Simulation summary

Within DFT-LDA, Bi3O4Cl in P4/mmm (remark: without LO-TO splitting) is found to have an ω_max(Γ) of 509 cm^-1.
Within PET-OMat-S (machine-learned potential), Pd5Ag3 in Cmmm (remark: without LO-TO splitting) is found to have an ω_max(Γ) of 191 cm^-1.
ordered Sn0.375Si0.125Ge0.5 in Amm2 ((100)-plane biaxial strain: +1%) was studied in DFT (PBEsol) (remark: without LO-TO splitting), where its ω_max(Γ) equals 329 cm^-1.
Within PET-OMat-S (machine-learned potential), chalcopyrite copper indium selenide ((110)-plane biaxial strain: +2.4%) (remark: without LO-TO splitting) is found to have an ω_max(Γ) of 189 cm^-1. In the lab, unstrained CuInSe2 (I-42d) shows a highest zone-centre phonon of 212 cm⁻¹ (unpolarised far-infrared reflectivity).
Within r2SCAN+D3(BJ), SrTa2O6 in C2/m (remark: without LO-TO splitting) is found to have an ω_max(Γ) of 862 cm^-1.
SrSeO4 in I41/a (-2.25% biaxial strain in the (001) plane) was studied in DFT (PBEsol) (remark: without LO-TO splitting), where its ω_max(Γ) equals 864 cm^-1.
Cu2VS4 in P-42m ((001)-plane biaxial strain: +2.4%) was studied in HSE06+D3(BJ) (remark: without LO-TO splitting), where its ω_max(Γ) equals 475 cm^-1.
Within DFT (PBEsol), thortveitite (scandium pyrosilicate) ((001)-plane biaxial strain: +1.2%) (remark: without LO-TO splitting) is found to have an ω_max(Γ) of 1114 cm^-1.
Within r2SCAN meta-GGA, Rb3LaCl6 in C2/m (remark: without LO-TO splitting) is found to have an ω_max(Γ) of 251 cm^-1.
Ba2Nb2O7 in C2/m (at 8 GPa) was studied in r2SCAN meta-GGA (remark: without LO-TO splitting), where its ω_max(Γ) equals 868 cm^-1.
Within DFT (PBEsol), Na2YSbTe4 in P2/m (remark: without LO-TO splitting) is found to have an ω_max(Γ) of 180 cm^-1.
Within DFT (PBEsol), RbAgC2 in P4/mmm (using the KAgC2 cell parameters) (remark: without LO-TO splitting) is found to have an ω_max(Γ) of 1982 cm^-1. As measured, unstrained RbAgC2 (P4/mmm) has a highest zone-centre phonon of 1961 cm⁻¹ (powder, Raman).
MgZrIrCu in F-43m was studied in HSE06 hybrid DFT (remark: without LO-TO splitting), where its ω_max(Γ) equals 288 cm^-1.
Within PET-OMat-S (machine-learned potential), SrCu2SiTe4 in I222 (remark: without LO-TO splitting) is found to have an ω_max(Γ) of 339 cm^-1.
CdZn4Se4Te in R3m (+0.8% biaxial strain in the (11-20) plane) was studied in r2SCAN meta-GGA (remark: without LO-TO splitting), where its ω_max(Γ) equals 230 cm^-1.
Within HSE06 hybrid DFT, CsCdYF6 in P312 (using the RbCdYF6 cell parameters) (remark: without LO-TO splitting) is found to have an ω_max(Γ) of 462 cm^-1.